HSE06 predicts that HfTi2C3 (space group P3m1) has a calculated electronic band gap of 0.00 eV. r²SCAN gives MnCoPtNi (space group Pmmm) (-0.75% biaxial strain in the (001) plane) a calculated electronic band gap of 0.00 eV. HSE06+D3(BJ) gives HfZrS4 (space group P-3m1) a calculated electronic band gap of 1.69 eV. HSE06 predicts that Ir4Tl4AlB (space group C2/m) has a calculated electronic band gap of 0.00 eV. HSEsol predicts that HfZrSi2O8 (space group I-4) (+2.4% biaxial strain in the (001) plane) has a calculated electronic band gap of 5.82 eV. r²SCAN gives Sr6SnS8 (space group Fm-3m) a calculated electronic band gap of 1.51 eV. PBEsol+D3(BJ) gives RbTlAu2I4 (space group I222) a calculated electronic band gap of 2.77 eV. HSE06 gives strontium indate (SrIn2O4) (space group Pnma) (+1.6% biaxial strain in the (001) plane, other dimensions held) a calculated electronic band gap of 3.24 eV. When unstrained SrIn2O4 (orthorhombic, Pnma) is measured, the band gap is 3.67 eV (powder, diffuse reflectance). r2SCANh gives Sr2GeSe4 (space group Ama2) (-1.5% biaxial strain in the (001) plane) a calculated electronic band gap of 2.66 eV. As measured, unstrained Sr2GeSe4 (Ama2) has a band gap of 2.0 eV (optical). optB86b-vdW+SOC predicts that LuIr4Au (space group F-43m) (on the lattice of LuNi4Au) has a calculated electronic band gap of 0.00 eV. HSE06 predicts that CsRbK2I4 (space group P2/m) (at 2 GPa) has a calculated electronic band gap of 5.15 eV. GW (G0W0@HSE06) predicts that GeZr2TiO8 (space group Cmm2) has a calculated electronic band gap of 4.32 eV. GW (G0W0@HSE06) gives gallium monoxide (GaO) (space group Immm) (at 2 GPa) a calculated electronic band gap of 4.16 eV. HSE06 gives Ba3SrLi3AgAs4 (space group Cm) a calculated electronic band gap of 1.33 eV. TM gives Al4ZnGa (space group P4/mmm) (on the lattice of Mg4ZnGa) a calculated electronic band gap of 0.00 eV. rev-vdW-DF2 predicts that Cu2CdGeTe2Se2 (space group Fmm2) has a calculated electronic band gap of 0.00 eV. DD-PBE0 gives selenium(IV) oxide (SeO2) (space group P212121) a calculated electronic band gap of 5.61 eV. HISS gives PdF4 (space group Fdd2) a calculated electronic band gap of 3.98 eV. LDA+U gives BaSrZn2O2S2 (space group P3m1) a calculated electronic band gap of 2.50 eV. LDA (VWN) gives L12 MnPt3 (space group Pm-3m) (+2% biaxial strain in the (111) plane, other dimensions held) a calculated electronic band gap of 0.00 eV. sX-LDA predicts that magnesium acetylide (MgC2) (space group P42/mnm) has a calculated electronic band gap of 3.40 eV. TPSS gives molybdenum dinitride (MoN2) (space group Fd-3m) a calculated electronic band gap of 0.28 eV. LAK gives Sr2CdI6 (space group P-31m) (at 1.5 GPa) a calculated electronic band gap of 2.84 eV. SCAN+rVV10 predicts that KRbLiVTe4 (space group I-4) has a calculated electronic band gap of 0.85 eV.